Calculations on orthorhombic Ir5Si3 (space group Pbam) with DFT (r2SCAN) yield a heat of formation of -0.53 eV/atom.

With DFT (r2SCAN), we obtain for triclinic SrHf7O15 (space group P-1) a density of 9.47 g cm⁻³, an energy relative to competing phases of 73 meV per atom and a crystal binding energy relative to isolated atoms of 7.56 eV/atom.

With DFT (r2SCAN), we obtain for the (221) surface of ZrIrPt2 (space group P4/mmm) a specific surface energy of 2.45 J/m².

Calculations on tetragonal RhIn (space group P4/mmm) with r2SCAN+rVV10 yield a volume of 16.2 Å³/atom. Experimentally, RhIn (Pm-3m) has a volume of 16.32 Å³/atom (diffraction).

Calculations on tetragonal Pd2Cu (space group I4/mmm) with DFT (r2SCAN) yield a heat of formation of -0.08 eV/atom.

Calculations on RbY7Te20 (space group Cmcm) with DFT (PBEsol) yield a density of 5.95 g cm⁻³, an energy relative to competing phases of 4 meV per atom and a DOS at the Fermi level of 0.14 per eV per atom.

Calculations on a triclinic ordered LuScGa0.25Al1.75O6(110) slab (space group P-1) with band alignment (HSE06, as a correction to r2SCAN) yield a HSE06 CBO vs. InP of 2.91 eV, a HSE06 valence band offset (hole barrier) from InP of 2.54 eV and a HSE06 barrier min(Φe, Φh) for injection from InP at the most stable surface of 2.54 eV.

Calculations on orthorhombic SrCu2Te2 (space group Pnma) with DFT (r2SCAN) yield a volume of 24.6 Å³/atom.

Calculations on rhombohedral Ti3Os2C2 (space group R-3m) with DFT (r2SCAN) yield a density of 10.63 g cm⁻³, a crystal binding energy relative to isolated atoms of 7.05 eV/atom and a DOS at the Fermi level of 0.478 per eV per atom.

Calculations on triclinic CsCdZn3Ga3Al2Te3Se9 (space group P1) with r2SCAN+rVV10 yield a heat of formation of -0.83 eV/atom.

Calculations on orthorhombic Sr3SiO (space group Pnma) with hybrid DFT (HSE06) yield a theoretical minimum direct energy gap of 0.70 eV and a theoretical band gap including spin-orbit coupling of 0.70 eV. In experiments on it, the optical gap is 0.84 eV (from a Tauc plot for a direct gap, at room temperature, by diffuse reflectance, on a pressed powder).

With DFT (r2SCAN), we obtain for Lu3Ti2Pt3 (space group P63/mcm) (no spin) a volume of 19.4 Å³/atom.

With DFT (r2SCAN), we obtain for Li2Zr4O3 (space group R-3m) a volume of 13.5 Å³/atom.

With DFT (r2SCAN), we obtain for monoclinic Tl31Bi(P2O7)8 (space group Cm) a theoretical bandgap of 1.19 eV.

With DFT (PBEsol), we obtain for Ta3RhGe2C (space group Fd-3m) a net magnetic moment μ of 0.00 μB per atom.

Calculations on a monoclinic ScHf5N3(110) slab (space group C2/m) with DFT (r2SCAN) yield a specific surface energy of 2.27 J/m².

With DFT (r2SCAN), we obtain for cubic VFeOsAl (space group F-43m) a net magnetic moment μ of 0.00 μB per atom.

Calculations on CaY5Al2 (space group I4/mmm) with DFT (r2SCAN) yield a largest atomic magnetic moment of 0.30 μB, a net magnetization of 0.10 T, a magnitude of the spin polarization at the Fermi level of 31 % and an E(lowest non-FM order) − E(FM) of 5 meV per magnetic atom.

With r2SCAN+rVV10, we obtain for tetragonal MgGa2Te4 (space group I-4) a theoretical bandgap of 1.75 eV.

Calculations on rhombohedral Li4Sn (space group R-3m) with r2SCAN+rVV10 yield a G of 16 GPa and a Young's modulus of 40 GPa.

Calculations on triclinic Sn8W8O33 (space group P1) with r2SCAN+U (remark: the crystal is unstable) yield an energy cost of O2 loss of 4.15 eV per molecule.

With DFT (r2SCAN), we obtain for an orthorhombic TmZrGe4(100) slab (space group Amm2) a specific surface energy of 1.23 J/m².

With r2SCAN+rVV10, we obtain for cubic ordered Mg0.5Hg0.5Te (space group F-43m) a G of 13 GPa and a Young's modulus of 35 GPa.

With DFT (r2SCAN), we obtain for trigonal BaTb2Rh3Ir3 (space group P-3m1) a heat of formation of -0.63 eV/atom.